In the lab, ScFe2 (P63/mmc) shows a = 4.954, c = 8.104 Å (powder, energy-dispersive XRD at zero pressure). GGA-PBE gives C14 ScFe2 [P63/mmc] a cell length a of 4.904 Å and a c lattice constant of 8.058 Å.